DFT results

| Formula | Space group | Case | Theory | Remark | Result | measured |
|---|---|---|---|---|---|---|
| rutile-type RuO2 | - | Ag replacing Ru, 1 in every 8 substituted | DFT (LDA) | - | electronic DOS in a window of about ±0.4 eV centered on the Fermi energy 0.565 states/eV per atom | - |
| (101)-oriented NiAu4Ag surface | P4/mmm | film 11.1 angstroms in thickness | DFT (LDA) | doubtful: it includes the strain energy of another functional's geometry | specific surface energy 1.97 J/m2 | - |
| Cd5ZnS5Te | Cm | In replacing Cd (site 2 of 5), 20% In substitution | DFT-HSE06 | - | calculated maximum bandgap in the neighbourhood of the Fermi energy 0.925 eV; calculated HOMO-LUMO gap 0.000 eV | - |
| (001)-oriented Zn2ZrF8 surface | C2/m | film 12.8 angstroms in thickness | SCAN+rVV10 | - | ionization potential 8.71 eV | - |
| Nb2IrAl3 | - | slab cut parallel to the (10-10) plane, slab thickness of about 9 Å, indexed in the ordered cell, Al atoms nearest the surface replaced with Ga | DFT-PBEsol | - | vacuum work function 3.99 eV | - |
| AuCu3 | Pmmm | - | DFT-HSE06 | doubtful: it includes the strain energy of another functional's geometry | formation enthalpy -0.04 eV/atom | AuCu3 (L12, Pm-3m): formation enthalpy = -26.8 kJ/mol |
| (100)-oriented RbSrSb surface | P4/nmm | film 11.2 angstroms in thickness | DFT-PBEsol | - | specific surface energy 0.37 J/m2 | - |
| ZrZn3 | P63/mmc | neutral Zr vacancy, 24-atom host supercell, Zn-rich regime | PET-MAD-S 1.6 (machine-learned potential) | - | defect formation energy 0.67 eV | - |
| TlCuSe | P4/nmm | sheet, 2 layers | rev-vdW-DF2 | - | electron affinity 3.02 eV | - |
| AgCuPS4 | I-4 | neutral antisite S on the Ag sublattice, 35 atoms per supercell | DFT (LDA) | - | electronic DOS in a window of about ±0.4 eV centered on the Fermi energy 0.496 states/eV per atom | - |
| YSc2Pt9 | P4/mmm | Mn replacing Sc, 1 in every 4 substituted | MACE-MPA-0 (machine-learned potential) | - | energy of substitution 2.89 eV | - |
| Pt3Ni4 | R3m | - | OFR2 | - | electronic DOS in a window of about ±0.4 eV centered on the Fermi energy 1.263 states/eV per atom; spin polarization near EF -54.42 %; largest atomic spin magnetic moment 0.870 Bohr magnetons | - |
| Y6Al2N | Fm-3m | - | DFT-PBEsol | - | electronic DOS in a window of about ±0.2 eV centered on the Fermi energy 0.685 states/eV per atom; Hill-averaged shear modulus GH 45.76 GPa; Hill-averaged Young's modulus 111.7 GPa; elastic stiffness constant C11 118.6 GPa; elastic stiffness constant C12 40.43 GPa; elastic stiffness constant C44 50.85 GPa | - |
| Pt2Cu | Cmcm | (010) surface, 11.5 Å film | DFT-r2SCAN | - | vacuum work function 5.39 eV | - |
| Mg3Ru3Ga2B | P-62m | neutral Mg-on-Ru antisite, 27-atom cell | DFT-r2SCAN | - | electronic DOS in a window of about ±0.4 eV centered on the Fermi energy 0.346 states/eV per atom | - |
| AgAuInAlTe4 | C2 | - | PET-OMAD-S (machine-learned potential) | - | V/N 31.4 Å³/atom | - |
| NbMoSn2S8 | Pmm2 | neutral S vacancy (next to 1 Nb and 2 Sn), 24 atoms per supercell | r2SCAN+rVV10 | - | average outward displacement of the defect's nearest neighbors -0.400 angstrom; maximum host-atom displacement 1.591 angstrom | - |
| Ni3Cu2Al | P-3m1 | - | DFT-HSE06 | - | calculated band gap 0.00 eV | - |
| BaMgS2O8 | R-3 | neutral Mg vacancy, vs. pure elements, 48 atoms/cell | SevenNet-l3i5 (machine-learned potential) | - | defect formation energy 9.22 eV | - |
| TaNbC2 | I41/amd | - | PET-OMAD-S (machine-learned potential) | without LO-TO splitting | ω_max(Γ) 612 cm⁻¹ | - |
| (110)-oriented Ti8Ta surface | I4/mmm | film 12.2 angstroms in thickness | r2SCAN+D3(BJ) | - | vacuum work function 4.20 eV | - |
| CuInSTe | Cc | (010) surface, 12.4 Å film | DFT-PBEsol | - | electron affinity 4.23 eV | - |
| Ag2Al3 | C2/m | - | mBEEF | - | electronic DOS in a window of about ±0.4 eV centered on the Fermi energy 0.320 states/eV per atom | - |
| (100)-oriented Cr8N surface | P42/mnm | film 8.2 angstroms in thickness | HSE12 | - | vacuum work function 4.67 eV | - |
| SnGeTe3 | - | Al substituting for Ge in a sheet, 1 in 6 | DFT-r2SCAN | doubtful: the average over energy may be far from the value at the Fermi level itself, and can even change the other way | electronic DOS in a window of about ±0.4 eV centered on the Fermi energy 0.373 states/eV per atom | - |
| ordered PtS0.25Se1.25Te0.5 | P3m1 | As replacing Se (site 1 of 5), 1 in every 15 substituted | rev-vdW-DF2 | doubtful: it includes the strain energy of another functional's geometry | energy of substitution 0.15 eV | - |
| 2H graphite (C) | - | substitutional Al (site 1 of 2), 1 in every 48 substituted | r2SCAN+rVV10 | doubtful: the cell's symmetry or starting geometry may have kept it from a lower structure | energy of substitution 7.37 eV | - |
| delafossite ScCuO2 | R-3m | - | DFT-HSE06 | - | a 3.223 angstrom; lattice parameter c 17.05 angstrom; density 4.563 g/cc; avg. NN distance rNN 1.903 angstrom; shortest nearest-neighbor distance 1.832 angstrom | a = 3.22, c = 17.1 Å (3-layer polytype, powder) |
| MoRh | P4/mmm | - | DFT-r2SCAN | - | a 2.728 angstrom; lattice parameter c 3.891 angstrom; density 11.40 g/cc; avg. NN distance rNN 2.728 angstrom; shortest nearest-neighbor distance 2.728 angstrom | - |
| CuMnSnSe4 | Imma | neutral interstitial Ne, 28 atoms per supercell | PBEsol+DMFT | - | maximum dynamically screened moment of a d shell in the paramagnetic state 4.227 Bohr magnetons; maximum short-time (τ = 0) d-shell moment 4.303 Bohr magnetons | - |
| Ir7Zn | Fm-3m | neutral antisite Zn on the Ir sublattice (next to 12 Ir), 32 atoms per supercell | DFT-HSE06 | - | electronic DOS in a window of about ±0.4 eV centered on the Fermi energy 0.509 states/eV per atom | - |
| TiTaAl4 | Cmcm | neutral interstitial N, vs. pure elements, 36 atoms/cell | DFT-PBEsol | - | defect formation energy -0.92 eV | - |